DFT results

With PBE, we obtain for BaInAlO4 (R3m) a directional harmonic mean hole mass ⟨1/mh*⟩⁻¹ of 3.527 m_e.
With PBE, we obtain for Cu5NiSn2 (Pmm2) (under uniaxial strain of +0.8% in the [010] direction) an atomic volume of 14.3 A^3/atom.
With LDA, we obtain for InGaPSb (Pm) ((001) biaxial strain, ε = -0.75%) an average DOS within approximately ±0.2 eV of the Fermi level of 0.074 states/eV per atom.
With r²SCAN, we obtain for a nanosheet of WS2 (remark: without LO-TO splitting) a highest optical phonon frequency at Γ of 437 cm^-1.
With rev-vdW-DF2, we obtain for SnSiTe (P4/nmm) ((001) biaxial strain, ε = +2.4%) (remark: doubtful) a strain-induced change in total energy of 9.446 meV atom⁻¹.
With PBEsol, we obtain for BaTiO2S (Pmm2) an E_f of -2.60 eV atom⁻¹.
With RPBE, we obtain for PbHfO3 (Pm-3m) (cell parameters taken from PbTiO3) a lowest zone-center optical phonon frequency (negative if imaginary) of -108.5 cm^-1.
Calculations on ordered Ge0.1Si0.9 (Cm) (under uniaxial strain of -1% in the [010] direction) with PBEsol yield a maximum distance from Ge to its first-shell neighbors of 2.397 Å and an average strain perpendicular to the loading direction of 0.213 %.
Calculations on a nanosheet of ordered WS1.5Se0.5 with HSE06 (remark: doubtful) yield an ionization potential of 6.15 eV.
Calculations on HfW2VO8 (P2/m) with PBEsol yield a V-site bond length averaged over the 6 nearest neighbours of 2.021 Å.
Calculations on ScMn2AlC (P4/mmm) (AFM, alternating (100) planes) with LDA yield an atomic volume of 12.1 A^3/atom.
With PET-OMat-S (machine-learned potential), we obtain for Li2FeCl4 (Cmmm) (remark: without LO-TO splitting) a highest optical phonon frequency at Γ of 330 cm^-1.
With LDA, we obtain for LiSbO2 (P4mm) (+1.6% uniaxial strain along [110]) a strain-induced change in total energy of 2.043 meV atom⁻¹ and a uniaxial normal stress (compression negative) of 2.870 GPa.
With r²SCAN, we obtain for VTaO4 (I4_1md) an atomic volume of 11.1 A^3/atom.
With r2SCAN+D3(BJ), we obtain for PbSnBr6 (R3) an average electron effective mass of 1.23 m_e.
Calculations on TiAu3Al8 (C222) with SCAN yield an average DOS within approximately ±0.4 eV of the Fermi level of 0.365 states/eV per atom.
Measurements on unstrained Sc2MnS4 (Fd-3m) find a volume of 21.30 Å³/atom (diffraction). Calculations on Sc2MnS4 (Fd-3m) (-1.6% uniaxial strain along [001]) with PBE yield an atomic volume of 21.2 A^3/atom.
With PET-OMAD-S+D3(BJ) (machine-learned potential), we obtain for Bi6Te5Se (P3m1) a C44 of 39.23 GPa.
Experiment gives Pd (Fm-3m) a shear modulus of 48.1 GPa (293 K), a Young's modulus of 124 GPa (in tension), a C11 of 227.1 GPa (single crystal, 300 K) and a C12 of 176 GPa (fcc, 298 K). Calculations on Pd (Fm-3m) with vdW-DF-cx yield an average DOS within approximately ±0.2 eV of the Fermi level of 2.137 states/eV per atom, an average Fermi velocity of 2.896 10⁵ m/s, a Hill shear modulus of 50.69 GPa, a Young's modulus (Voigt–Reuss–Hill average) of 140.1 GPa, a C11 of 233.1 GPa and a C12 of 180.9 GPa.
Calculations on GeSi2 (Imma) with HSE06 yield a theoretical energy band gap of 1.02 eV.
With vdW-DF-cx, we obtain for CaZnSn2O6 (R3) (remark: doubtful: it includes the strain energy of another functional's geometry) an E_f of -2.03 eV atom⁻¹.
Calculations on ordered Hf0.25Zr0.75S2 (P1) with AM05 yield a theoretical lowest direct bandgap of 0.886 eV.
With PET-OMat-S (machine-learned potential), we obtain for TeCr3O8 (Pm) (remark: without LO-TO splitting) a highest optical phonon frequency at Γ of 702 cm^-1.
Calculations on CsH (Pm-3m) with PBE yield a Hill shear modulus of 8.13 GPa, a Young's modulus (Voigt–Reuss–Hill average) of 20.32 GPa, a C11 of 41.88 GPa, a C12 of -0.57 GPa and a C44 of 3.71 GPa.
With EAM (force field), we obtain for CoNi7Al8 (Pmmm) (+1% biaxial strain in the (001) plane) an atomic volume of 11.5 A^3/atom.
When Si (Fd-3m) is measured, the volume is 20.02 Å³/atom (298 K, diffraction). With rSCAN, we obtain for lonsdaleite Si an atomic volume of 20.1 A^3/atom.
Calculations on ordered InSe0.25S0.75 (P-3m1) ((0001) biaxial strain, ε = +2%) with r2SCAN+D3(BJ) yield a strain along the (0001) plane normal of -1.539 %.
Calculations on RuCoIr2Si8 (P2/m) (+3% uniaxial strain along [010], other dimensions held) with vdW-DF-cx yield an average DOS within approximately ±0.4 eV of the Fermi level of 0.462 states/eV per atom.
With rev-vdW-DF2, we obtain for AgScF4 (R-3m) (cell parameters taken from NaScF4) an average electron effective mass of 0.58 m_e.
In the lab, FeSi (P213) shows a smallest direct gap of 0.08 eV (single crystal, 4.2 K, infrared reflectivity and THz spectroscopy). Calculations on naquite (FeSi) with HSE06 (remark: doubtful: the step to a band edge, which was taken from another method's bands, may not hold here) yield a theoretical lowest direct bandgap of 1.457 eV.
With vdW-DF-cx, we obtain for Mg2AsBr (R3m) (at 2 GPa) a lowest zone-center optical phonon frequency (negative if imaginary) of 38.83 cm^-1.
With PBE, we obtain for Pb2Sn2S2TeSe (Pmm2) an atomic volume of 30.1 A^3/atom.